Computed values

| crystal | space group | case | functional | remark | result | experiment |
|---|---|---|---|---|---|---|
| Cs2Cu3O4 | R-3m | - | r2SCAN+U+rVV10 | the magnetic order is undecided | magnetic moment 0.3 Bohr magnetons per atom | - |
| orthorhombic BaHfTeSe$_{2}$ | Pnma, #62 | - | the study of doping limits (r2SCAN+rVV10, against HSE06's band edges) | - | p-type doping limit above the VBM -0.62 eV; n-type dopability limit below the conduction-band minimum (CBM) -0.50 eV | - |
| monoclinic CaLaLuHfO$_{6}$ | Pc, #7 | - | a hybrid's calculation of manganese's light (HSE06 ΔSCF on r2SCAN+U's structure, scaled to measurement) | - | luminescence energy of divalent manganese 1.98 eV | - |
| hexagonal NiZnGe | P6$_{3}$/mmc, #194 | - | r²SCAN | - | crystal density 8.07 g cm⁻³; energy relative to the most stable decomposition products 246 meV per atom; cohesive energy (E$_{coh}$) 3.28 eV atom⁻¹; density of states at the Fermi level 0.38 per eV per atom | - |
| monoclinic Cs$_{3}$SiB$_{11}$H$_{2}$ | C2/m, #12 | - | r2SCAN+rVV10 | - | mean atomic volume 14 Å³ per atom | - |
| 1T-NbTe2 | P-3m1 | - | optB86b-vdW | - | formation enthalpy -0.4 eV atom⁻¹ | - |
| CrNbO4 | I41md | - | HSE | - | calculated minimum vertical gap between the valence and conduction bands 3.65 eV; crystal density 5.36 g cm⁻³; energy relative to the most stable decomposition products 29 meV per atom | CrNbO4 (alloy, P42/mnm): band gap = 2.39 eV (UV-vis diffuse reflectance) |
| orthorhombic GaAl$_{2}$BO$_{6}$ | Pnma, #62 | (101) face | r²SCAN | - | specific surface energy 1.6 J m⁻² | - |
| monoclinic Fe$_{2}$O$_{3}$ | C2/m, #12 | (20-3) face | r²SCAN | - | specific surface energy 1.1 J m⁻² | Fe2O3 (haematite, R-3c): mean surface energy = 1.357 J/m² (surface free energy in vacuo) |
| tetragonal RbIn$_{31}$ | I4/mmm, #139 | - | r²SCAN | - | mean atomic volume 27 Å³ per atom | - |
| Mg2As2O7 | P21/c | neutral O vacancy, O-rich | r²SCAN | - | energy of formation 2.0 eV | - |
| TiBeC | P63/mmc | (10-14) surface, slab: large | r²SCAN | - | r²SCAN ΔE$_{ads}$(Cl) -2.85 eV; ΔE$_{ads}$(OH) at the r²SCAN level -2.83 eV; E$_{ads}$(Cl) − E$_{ads}$(OH) (r²SCAN) -0.02 eV | - |
| trigonal Ti$_{39}$N$_{41}$ | P-3m1, #164 | - | r²SCAN | - | crystal density 5.34 g cm⁻³; energy relative to the most stable decomposition products 48 meV per atom; cohesive energy (E$_{coh}$) 6.60 eV atom⁻¹; density of states at the Fermi level 0.40 per eV per atom | - |
| monoclinic NaTaWO$_{6}$ | Cc, #9 | - | HSE | - | mean atomic volume 14 Å³ per atom | - |
| Ti2Fe4AlSiH | Pmmm | (100) surface, no spin | GGA-PBEsol | - | specific surface energy 2.6 J m⁻² | - |
| orthorhombic AgScHfSe$_{4}$ | Imma, #74 | - | HSE | - | mean atomic volume 25 Å³ per atom | - |
| orthorhombic CsSr$_{2}$Ir$_{2}$Si$_{7}$ | Cmcm, #63 | - | r²SCAN | - | bulk elastic modulus 37 GPa | - |
| monoclinic W$_{4}$Mo$_{5}$Se$_{20}$S$_{10}$ | C2, #5 | - | HSE06+D3 | - | magnetic moment 0.0 Bohr magnetons per atom | - |
| hexagonal CuIn$_{2}$Ga$_{2}$O$_{7}$ | P6$_{3}$/mmc, #194 | - | r²SCAN | - | bulk elastic modulus 176 GPa | - |
| Ni(BF4)F | Pnma | - | r2SCAN+U+rVV10 | - | magnetic moment 0.0 Bohr magnetons per atom | - |
| CaAgBi2 | P4/nmm | - | r2SCAN+rVV10 | - | crystal density 8.79 g cm⁻³; energy relative to the most stable decomposition products 44 meV per atom; cohesive energy (E$_{coh}$) 3.05 eV atom⁻¹; density of states at the Fermi level 0.44 per eV per atom | - |
| BiZr31O64 | I-4m2 | - | r²SCAN | - | magnetic moment 0.0 Bohr magnetons per atom | - |
| monoclinic KHTeO$_{3}$ | P2$_{1}$/c, #14 | - | r2SCAN+rVV10 | - | formation enthalpy -1.4 eV atom⁻¹ | - |
| orthorhombic Ta$_{3}$B$_{4}$ | Immm, #71 | (114) face | r²SCAN | - | WF 4.0 eV | - |
| trigonal PoTe$_{2}$ | P-3m1, #164 | - | the RPA on parting layers (on PBEsol's orbitals, with r2SCAN+D4's spacing and relaxation) | - | RPA exfoliation energy 21.3 meV/Å² | - |
| orthorhombic CeNiCu | Pnma, #62 | - | r²SCAN | - | magnetic moment 0.2 Bohr magnetons per atom | - |
| BaHfS3 | Pnma | - | r²SCAN | - | formation enthalpy -2.1 eV atom⁻¹ | - |
| trigonal NiSn$_{4}$ | P3$_{1}$21, #152 | (10-11) face, without spin polarization | r²SCAN | - | specific surface energy 0.4 J m⁻² | - |
| tetragonal VW$_{4}$Ge$_{2}$Si | I4/mcm, #140 | - | GGA-PBEsol | - | magnetic moment 0.0 Bohr magnetons per atom | - |
| tetragonal Pt$_{2}$ZnAl | P4/mmm, #123 | (111) face, sites: 2 | the study of adsorption in the RPA (on RPBE's orbitals and structures) | - | ΔE$_{RPA}$ (top − best non-top site) for H adsorption -0.03 eV; RPA site-preference energy of CO (top minus best other site) -0.28 eV | - |
| Ta15Se28 | P321 | - | r2SCAN+rVV10 | - | formation enthalpy -0.9 eV atom⁻¹ | - |
| Sc2Fe3Co | R-3m | (01-12) surface | r²SCAN | - | specific surface energy 2.2 J m⁻² | - |